DFT results

Crystal  Space group  System  Theory  Remark  Result  observed
B2 HgMn  -  -  DFT (PBE)  not the ground state; without LO-TO splitting  top optical phonon 141 cm-1  -
ZnMgO2  R-3m  -  DFT (PBEsol)  -  mean electron mass 0.26 m_e  -
Ga2InP3  P3m1  -  GFN1-xTB (tight binding)  -  volume 23 Å³/atom  -
LiCoAs  P4/nmm  -  DFT (PBE)  -  density of states within about 0.2 eV of the Fermi level 0.766 states/eV per atom  -
β-SrSi2  I41/amd  (001)-plane biaxial strain: -0.75%  revTPSS  -  calculated band gap 0.0 eV  unstrained SrSi2 (P4132): band gap = 0.04 eV (infrared optical conductivity)
BiZrBaNaO6  P4/nmm  -  MACE-MPA-0 (machine-learned potential)  -  highest zone-centre vibration of the computed cell 749.5 cm⁻¹; energy relative to the F-43m order -11.14 meV/atom  -
CsCl-type GaIr  -  -  SevenNet-0 (machine-learned potential)  without LO-TO splitting  top optical phonon 107 cm-1  -
Ni3Al4  C2/m  -1% uniaxial strain along [010]  DFT (PBEsol)  -  volume 14 Å³/atom  -
ZrGeO4  I-4m2  +4.5% biaxial strain in the (110) plane, other dimensions held  PBEsol+D3(BJ)-ATM  -  calculated band gap 2.4 eV  -
Sn2Eu5As6  Pbam  -  PBE+U  -  energy of formation -0.9 eV/atom  -
InGaN2  P-4m2  +1% uniaxial strain along [100]  PBE+D3(BJ)  -  volume 14 Å³/atom  -
CaMgBiF  P4/nmm  -  DFT (PBEsol)  -  mean electron mass 0.22 m_e  -
TiAl  P4/nmm  +2% uniaxial strain along [110]  DFT (PBEsol)  -  lattice constant a 2.957 Å; lattice constant c 7.395 Å; density 3.844 g/cm³; mean distance to the nearest neighbour 2.737 Å; shortest distance from Ti to its first shell of neighbours 2.737 Å; longest distance from Ti to its first shell of neighbours 2.957 Å  unstrained TiAl (P4/mmm): density = 3.91 g/cm³
Zn4S3Se  Pm  -  PET-OMat-S (machine-learned potential)  -  volume 21 Å³/atom  -
L12 FeNi3  -  -  DFT (PBE)  -  elastic Debye temperature 500.4 K  FeNi3 (phase not stated): Debye temperature = 400 K (calorimetric, approximate value, specific heat)
MnGaCsO4  Imm2  -  PBE+U  -  lattice constant a 5.692 Å; lattice constant b 9.284 Å; lattice constant c 10.22 Å  -